With revTPSS, we obtain for tetragonal Na₃PS₄ (space group No. 114) a volume of 21.5 Å3/atom. When it is measured, the volume is 21.44 Å³/atom (300 K, diffraction).
With DFT-LDA, we obtain for PbZrS₃ (space group No. 62) a volume of 22.3 Å3/atom. Experimentally, PbZrS3 (Pnma) has a volume of 23.63 Å³/atom (diffraction).
Calculations on W2MoS4Se2 (space group Cm) with r²SCAN+D3(BJ) yield a volume of 18.8 Å3/atom.
With PET-MAD-S 1.6 (machine-learned potential), we obtain for Hf₂TaNbV₈ (space group No. 160) a volume of 15.7 Å3/atom.
Calculations on Hg2MgSTe2 (space group Imm2) with GGA-PBEsol yield a volume of 30.5 Å3/atom.
With GGA-PBE, we obtain for Zn₂Al₅ (space group No. 12) a volume of 16.2 Å3/atom.
Calculations on zincblende CdSe with PET-MAD-S 1.6 (machine-learned potential) yield a volume of 28.9 Å3/atom. In the lab, CdSe (P63mc) shows a volume of 28.05 Å³/atom (diffraction).
With PET-MAD-S 1.6 (machine-learned potential), we obtain for CuZn (space group R-3m) a volume of 12.4 Å3/atom. As measured, CuZn (Pm-3m) has a volume of 12.77 Å³/atom (diffraction).
With MACE-MPA-0 (machine-learned potential), we obtain for Li₂GaAlO₄ (space group No. 12) a volume of 8.7 Å3/atom.
Calculations on Hf₂ZrS₂Se₄ (space group No. 8) with PBE+D3(BJ) yield a volume of 23.4 Å3/atom.
With PET-OMat-S (machine-learned potential), we obtain for HfSnTe₂Se₂ (space group No. 5) a volume of 37.8 Å3/atom.
With GGA-PBEsol, we obtain for Sn2GePb (space group P3m1) a volume of 33.2 Å3/atom.